Calculated properties

In the lab, LaAgOS (P4/nmm) at ambient pressure shows a volume of 18.74 Å³/atom (diffraction). We ran DFT-PBEsol on LaAgOS [P3m1] (at 0.5 GPa) and found that its average volume per atom is 21.3 Å³/atom.
We ran RPBE on ThCr2Si2-type BaNi2As2 (at a pressure of 3 GPa) and found that its DOS near EF (about ±0.2 eV) is 0.765 states/eV per atom.